Computed values

We ran r2SCAN+rVV10 on AlYAs2 (Pmn21) and found that its cell volume per atom is 24 Å³ per atom.
We ran r²SCAN on BiCu8 (C2/m) and found that its cell volume per atom is 14 Å³ per atom.
When Mo2SrO5 (R-3m) is calculated with r²SCAN, the cell volume per atom is 12 Å³ per atom.
We ran r2SCAN+rVV10 on FeLa2Te4 (P-1) and found that its cell volume per atom is 30 Å³ per atom.
When InHfSbS5 (Pnma) is calculated with r2SCAN+rVV10, the cell volume per atom is 22 Å³ per atom.
We ran r²SCAN on tetragonal Cu2BaS2 and found that its cell volume per atom is 19 Å³ per atom. In experiments on Cu2BaS2 (Pnma), the volume is 19.51 Å³/atom (diffraction).
When TaSnGaS5 (P-1) is calculated with r2SCAN+rVV10, the cell volume per atom is 22 Å³ per atom.
When Ga2Be4Ge3SiN10 (C2) is calculated with r2SCANh, the cell volume per atom is 9 Å³ per atom.
We ran r²SCAN on Sr4ZnO5 (Pca21) (no spin) and found that its cell volume per atom is 16 Å³ per atom.
When Ta3Sc (P4/nmm) is calculated with r²SCAN, the cell volume per atom is 20 Å³ per atom.
When LiSiBO4 (Pc) is calculated with r²SCAN, the cell volume per atom is 9 Å³ per atom. In the lab, LiSiBO4 (I-4) shows a volume of 9.29 Å³/atom (diffraction).
When Cu2Cr3S5 (P6/mmm) is calculated with r²SCAN, the cell volume per atom is 22 Å³ per atom.
When ScSbO4 (I41md) is calculated with r²SCAN, the cell volume per atom is 12 Å³ per atom.
We ran r²SCAN on CsNa2LaBi2 (Pmmn) and found that its cell volume per atom is 41 Å³ per atom.
We ran r2SCAN+rVV10 on Sn2Ga2O5 (Cmmm) and found that its cell volume per atom is 17 Å³ per atom.
When CoZnB (Pnma) is calculated with r²SCAN, the cell volume per atom is 10 Å³ per atom.